Simulation summary

crystal, space group, system, theory, remark, result, experimental value
InGaB2As4, "Cm, no. 8", -, r2SCANh, -, computed band gap 0.93 eV, -
PdIn, "Pm-3m, no. 221", ε_biax = +1.2% in the (110) plane, LDA, -, volume 17.1 Å³ per atom, -
Nb3Cr5, "Cmmm, no. 65", in the V3Cr5 lattice, MGGAC, -, density of states within about 0.2 eV of the Fermi level 0.634 states/eV per atom, -
Sr2MnReO6, "Fm-3m, no. 225", -, LAK, doubtful, density of states within about 0.2 eV of the Fermi level 0.466 states/eV per atom; spin polarisation near the Fermi level -27.39 %; largest spin moment on one atom 3.931 μB, -
TiNi5Cu2, I4/mmm, +0.8% biaxial strain in the (001) plane, PBEsol, "doubtful: the average over energy may be far from the value at the Fermi level itself, and can even change the other way", density of states within about 0.2 eV of the Fermi level 0.685 states/eV per atom, -
Pb5S3SeTe, "R3m, no. 160", -, HSE06, -, computed smallest direct gap 0.887 eV, -
Cs3NaS2, "P-4m2, no. 115", -, PET-OMat-S (machine-learned potential), -, lowest optical phonon at the zone centre (negative if imaginary) -56.05 cm⁻¹, -
Ru3Pt2NiAl2, "P4/mmm, no. 123", -, vdW-DF3-opt1, -, computed band gap 0.00 eV, -
Sn4TeS7, "P3m1, no. 156", ε_biax = +1.5% in the (0001) plane, r2SCAN+D3(BJ), doubtful, hole mass (harmonic mean over directions) 0.550 m_e, -
Cs4K2SbP, P-6m2, +1% uniaxial strain along [0001], PET-OMAD-S+D3(BJ) (machine-learned potential), -, "energy relative to the unstrained cell 0.370 meV/atom; uniaxial stress, positive in tension 0.278 GPa", -
Li6PO5I, F-43m, +1% biaxial strain in the (001) plane, r2SCAN, -, computed smallest direct gap 6.139 eV, -
MoCo5PtAl, "Amm2, no. 38", -, EAM (force field), -, volume 12.5 Å³ per atom, -
MnAu7, I4/mmm, -, r2SCAN, -, energy of formation -0.09 eV per atom, -
BaYCu2Si2, "P-3m1, no. 164", -, r2SCAN, -, density of states within about 0.2 eV of the Fermi level 0.492 states/eV per atom, -
TiFe6Ge4Si2, "P6/mmm, no. 191", -, HSE12s, -, spin polarisation near the Fermi level 6.43 %, -
MgSiO3 post-perovskite, Cmcm, -, SevenNet-l3i5 (machine-learned potential), -, volume 8.3 Å³ per atom, MgSiO3 (Pbca): volume = 10.41 Å³/atom (diffraction)
Mn5SeTe4, "I-4m2, no. 119", -, PBEsol, not the ground state, energy of formation 0.10 eV per atom, -
V4TiC5, "R-3m, no. 166", 1.5 GPa, GFN1-xTB (tight binding), -, volume 8.8 Å³ per atom, -
Na2H4InO4Br, P4/nmm, on the lattice of Na2H4InO4Cl, HSE06, doubtful: two programs disagree under PBEsol, hole mass (harmonic mean over directions) 1.534 m_e, -
Pb2MgSn2Te5, "R-3m, no. 166", -, r2SCAN, -, hole mass (harmonic mean over directions) 0.118 m_e, -
MnC18N5H16O4, "P-1, no. 2", "uniaxial [001] strain of +4.5%, laterally clamped", rVV10, -, "largest spin moment on one atom 3.201 μB; energy relative to the unstrained cell 1.792 meV/atom; uniaxial stress, positive in tension 0.992 GPa", -
Zr4HfWN6, "C2/m, no. 12", -, PBEsol, -, density of states within about 0.4 eV of the Fermi level 0.327 states/eV per atom; shear modulus (Hill average) 73.90 GPa; Young's modulus (Hill average) 193.7 GPa; Poisson's ratio (Hill average) 0.310; longitudinal speed of sound in a polycrystal 5.598 km/s; transverse speed of sound in a polycrystal 2.935 km/s, -
C5FeSe5, C2/c, +1% biaxial strain in the (100) plane, rVV10, -, "hole mass (harmonic mean over directions) 1.124 m_e; energy relative to the unstrained cell 0.225 meV/atom; mean in-plane stress, positive in tension 0.155 GPa", -
Hf8NiAu3, "P4/mmm, no. 123", in the Hf8NiCu3 lattice, LDA, -, density of states within about 0.4 eV of the Fermi level 0.510 states/eV per atom, -
CrMnPt4Al2, "P4/mmm, no. 123", -, OFR2, not the ground state, volume 14.3 Å³ per atom, -
Cr2Ga2Se5, "P-3m1, no. 164", -, r2SCAN+rVV10, without LO-TO splitting, top optical phonon 284 cm⁻¹, -
Pb3Ni2O5, Cmmm, -, rev-vdW-DF2, doubtful, spin polarisation near the Fermi level -30.25 %, -
CoAsO4, "C2/m, no. 12", -, GW (G0W0@HSE06), -, computed smallest direct gap 4.727 eV, -
MgTl2Se4, "P-42m, no. 111", -, HSE06, -, energy of formation -0.56 eV per atom, -
BaSrGa2, P2/m, P-1 order with 56% unlike pairs, r2SCAN, "doubtful: the cells may differ in a second way, such as a distortion that only some of them made, so their differences needn't come from the stated change", density 4.103 g/cm³, -
Ba2AlGaSn2H2, "P3m1, no. 156", [0001] axis strained uniaxially by +2.25%, r2SCAN, -, lattice constant a 4.564 Å; lattice constant c 21.94 Å; density 5.125 g/cm³; mean distance to the nearest neighbour 2.216 Å; shortest distance from Sn to its first shell of neighbours 2.703 Å; longest distance from Sn to its first shell of neighbours 2.722 Å, -
In2S2Te, Immm, -, PET-OMat-S (machine-learned potential), -, volume 28.3 Å³ per atom, -